Simulation summary

[GFN1-xTB (tight binding)] NbMoSe4 (space group Amm2) (remark: doubtful: it relaxed to a cell whose proportions differ from the given one's by over 8%): cell volume per atom = 18.8 Å³/atom
[r2SCAN+D3(BJ)] monoclinic C2H6Zn (space group P21/c): cell volume per atom = 9.3 Å³/atom; vs measured: volume 10.61 Å³/atom (150 K, diffraction)
[optB88-vdW] Sr (space group Im-3m), -1.5% biaxial strain in the (111) plane: cell volume per atom = 50.1 Å³/atom; vs measured: unstrained Sr (Fm-3m): volume 56.32 Å³/atom (diffraction)
[PET-OMat-S (machine-learned potential)] Nb5WV4 (space group P4/mmm): cell volume per atom = 16.2 Å³/atom
[PBEsol] hexagonal intermetallic CdAg3 (space group P63/mmc), under biaxial strain of +0.75% in the (0001) plane: cell volume per atom = 17.4 Å³/atom
[rev-vdW-DF2] monoclinic magnesium tin oxide (MgSn2O3) (space group C2/m), under biaxial strain of -1% in the (001) plane: cell volume per atom = 17.0 Å³/atom
[rMS-RPBEl] hexagonal manganese oxide (Mn3O) (space group P6322) (remark: not the ground state; doubtful): cell volume per atom = 13.6 Å³/atom
[r2SCAN] Pt2NiSi3 (space group R3m), -3% biaxial strain in the (11-20) plane: cell volume per atom = 15.1 Å³/atom
[HSE06] orthorhombic intermetallic La2Cu2AlGa5 (space group Amm2): cell volume per atom = 19.3 Å³/atom
[HISS] tetragonal barium calcium titanium oxide (Ba3CaTi4O10) (space group I4/mmm): cell volume per atom = 13.8 Å³/atom
[optB88-vdW] cubic intermetallic LiVPtCd (space group F-43m): cell volume per atom = 15.4 Å³/atom
[r2SCAN] Nb3Ni4 (space group I4/mmm): cell volume per atom = 13.8 Å³/atom
[PBEsol] tetragonal intermetallic YSc2Pd3 (space group P4/mmm), pressure: 10 GPa: cell volume per atom = 17.2 Å³/atom
[LDA] tetragonal tin selenide (SnSe2) (space group I4/mcm): cell volume per atom = 24.2 Å³/atom; vs measured: SnSe2 (P-3m1): volume 25.73 Å³/atom (diffraction)
[SCAN+rVV10] pyrite-type SiN2, under biaxial strain of -2.4% in the (001) plane: cell volume per atom = 7.0 Å³/atom
[PET-OMat-S+D3(BJ) (machine-learned potential)] C3S8 (space group P-1): cell volume per atom = 19.8 Å³/atom; vs measured: volume 20.98 Å³/atom (diffraction)
[EAM (force field)] tetragonal intermetallic ZrPt6Cu (space group P4/mmm): cell volume per atom = 15.5 Å³/atom
[PBEsol] tetragonal intermetallic Co2CuIn2 (space group I4/mmm), +1.2% axial strain in the [100] direction: cell volume per atom = 14.6 Å³/atom
[PBEsol] hexagonal Mg3Y3RhCuZn (space group P-62c): cell volume per atom = 20.7 Å³/atom
[WC] rhombohedral Cd6S5Te (space group R3): cell volume per atom = 26.3 Å³/atom
[r2SCAN] orthorhombic scandium indium nitride (Sc3In2N5) (space group Immm), under biaxial strain of +1.5% in the (100) plane: cell volume per atom = 12.2 Å³/atom
[EAM (force field)] Ti5Pb (space group Cmmm), -0.5% biaxial strain in the (001) plane (remark: doubtful: it relaxed to a cell whose proportions differ from the given one's by over 8%): cell volume per atom = 20.7 Å³/atom
[rVV10] C26H16O2 (space group P21/c), +2% biaxial strain in the (010) plane: cell volume per atom = 9.8 Å³/atom; vs measured: unstrained C26H16O2 (P21/c): volume 10.26 Å³/atom (296 K, diffraction)
[r2SCAN+D3(BJ)] AlIn2Se3 (space group P1), +1.2% uniaxial strain along [010]: cell volume per atom = 28.1 Å³/atom
[PBEsol] Sr4Ir4Ga2SiGe (space group I4mm), +2.4% uniaxial strain along [100]: cell volume per atom = 22.8 Å³/atom
[PBEsol] monoclinic intermetallic Hf3CdHg2Ga6 (space group C2/m): cell volume per atom = 17.7 Å³/atom
[rVV10] cubic Xe (space group Fm-3m): cell volume per atom = 54.4 Å³/atom
[PBEsol] orthorhombic Sn6SiGe3 (space group Imm2): cell volume per atom = 29.5 Å³/atom
[HSE06+D3] triclinic C14H14N4O6 (space group P-1): cell volume per atom = 9.0 Å³/atom; vs measured: volume 9.12 Å³/atom (100 K, diffraction)
[PBEsol] trigonal LuGeTeO6 (space group P312): cell volume per atom = 12.2 Å³/atom
[SevenNet-l3i5 (machine-learned potential)] tetragonal intermetallic Zr5Rh4Co (space group P4/mmm): cell volume per atom = 17.7 Å³/atom
[PET-MAD-S 1.6 (machine-learned potential)] Ga6P2AsSb3 (space group P3m1), +1% biaxial strain in the (0001) plane: cell volume per atom = 25.3 Å³/atom